How well do first-principles methods describe C2H12O4S (P21/c)?

Volume. Calculations give 8.46 Å³/atom with r²SCAN+rVV10. Measurements give 9.34 Å³/atom (195 K, diffraction).